| crystal | space group | theory | result | experiment |
|---|---|---|---|---|
| L10 FePd | - | PBEsol | magnetic moment per atom 1.62 μ_B/atom | Fe0.5Pd0.5 (alloy, Fm-3m): saturation moment per atom 1.586 μB |
| Zn3STe2 | I-4m2 | PBE | ΔEf -0.53 eV per atom | - |